First-principles data

eta-Ti3N2 by r2SCAN -> calculated E_g 0.0 eV
AuCuH2S2 [P2/c] by r2SCAN+D4 -> calculated E_g 1.5 eV
Cu4Zr3Si2 [P-62m] by r2SCAN -> calculated E_g 0.0 eV
Na3AsS4 [P-421c] by GW (G₀W₀@r2SCAN) -> calculated E_g 3.6 eV
TaNa3O4 [C2/m] by HSE06 -> calculated E_g 6.3 eV
CaTiSiO5 [C2/c] by HSE06 -> calculated E_g 4.7 eV
Rb2NO2Cl [Pmc21] by DD-RSH-CAM with spin-orbit coupling -> calculated E_g 7.7 eV
elpasolite BiNaCs2F6 [Fm-3m] by HSE06 -> calculated E_g 6.5 eV
stannite SnHgCu2Se4 by HSE06 -> calculated E_g 0.3 eV; vs expt.: band gap = 0.17 eV (tetragonal)
Hf2N2S [P-3m1] by HSE06 -> calculated E_g 1.8 eV
ScHgRbSe3 [Cmcm] by an optimally tuned hybrid with spin-orbit coupling -> calculated E_g 2.5 eV
CsSnIBr2 [P4/mbm] by HSE06 -> calculated E_g 0.8 eV; vs expt.: CsSnIBr2 (alloy, Pm-3m): band gap = 1.65 eV (optical absorption onset)